Computed values

Task: estimate the HSE06 result for F6SbTl (R-3, rhombohedral).
Answer: theoretical least direct gap 5.63 eV

Q: What does r²SCAN give for a (110) slab of La12Ni6Zn (Im-3, cubic) (no spin)?
A: The surface energy is 0.80 J/m².

Task: estimate the r2SCANh result for B6ClK3O10 (R3m, rhombohedral).
Answer: static dielectric constant 5.4

Task: estimate the a fit to the RPA's screening (on r2SCAN's bands) result for rutile GeO2 (P4_2/mnm, tetragonal).
Answer: inverse range of the screening 1.52 Å⁻¹

Q: What does r2SCAN+rVV10 give for L12 Al3Nb?
A: The net magnetic moment is 0.00 μB per atom.

As measured, ScGe2 (Cmcm) has a superconducting temperature of 1.3 K.
Task: estimate the isotropic Eliashberg theory in r2SCAN result for ScGe2 (Cmcm).
Answer: superconducting temperature by isotropic Eliashberg theory 1.3 K

Q: What does r²SCAN give for TiMnSn4 (P6222)?
A: The bulk modulus is 67 GPa.

Task: estimate the r²SCAN result for BaO14Ta8 (Pbam, orthorhombic).
Answer: lattice thermal conductivity along a at 300 K by the Boltzmann equation in r2SCAN 7.18 W/(m K), lattice thermal conductivity along b at 300 K by the Boltzmann equation in r2SCAN 9.80 W/(m K), lattice thermal conductivity along c at 300 K by the Boltzmann equation in r2SCAN 11.63 W/(m K), free path beyond which half of the heat is carried at 300 K by the Boltzmann equation in r2SCAN 98.6 nm, mean lattice thermal conductivity with one isotope of each element at 300 K by the Boltzmann equation in r2SCAN 9.60 W/(m K) and share of the heat-carrying phonons' scattering that is by four-phonon collisions at 300 K by the Boltzmann equation in r2SCAN 2.6 %

Task: estimate the r²SCAN result for B2Fe2Tb (I4/mmm, tetragonal).
Answer: bulk modulus 137 GPa

Task: estimate the r2SCANh result for LaPaTe4 (R-3m) (remark: without LO-TO splitting).
Answer: highest zone-center phonon frequency 140 cm⁻¹

Q: What does r²SCAN give for the (101) surface of Sr2TmNbO6 (Imm2) (remark: perhaps lowered by a distortion)?
A: The surface energy is 1.13 J/m².

Q: What does AMSET without the carriers' screening of phonons (r2SCAN's bands fitted to HSE06's, with spin-orbit coupling) give for K2Se3Sn (P-1, triclinic)?
A: The share of polar phonons in the pure crystal's scattering of electrons at 900 K is 99 %, the ratio of the best axis's peak power factor with electrons at 900 K by AMSET to the worst axis's at that doping is 2.6, the peak power factor with electrons at 900 K by AMSET along the best axis is 2.4 μW/(cm K²), the conductivity with 10¹⁹ electrons per cm³ at 900 K by AMSET is 4 S/cm and the mobility with 10¹⁹ electrons per cm³ at 900 K by AMSET is 3 cm²/(V s).

Task: estimate the r²SCAN result for a (0001) slab of D88 Si3Zr5.
Answer: work function 3.24 eV

In the lab, PtZr (Pm-3m) shows a volume of 18.13 Å³/atom (diffraction).
Q: What does r²SCAN give for CrB-type PtZr?
A: The volume is 19.1 Å³ per atom.

Task: estimate the HSE06 result for Cd2GeSe4 (I-42m, tetragonal).
Answer: theoretical least direct gap 2.37 eV, theoretical band gap with spin-orbit coupling 2.23 eV, density 5.01 g/cm³ and energy above competing phases 11 meV/atom

Q: What does HSE06 give for Mg4S6Si (Cc, monoclinic)?
A: The formation energy is -1.34 eV per atom.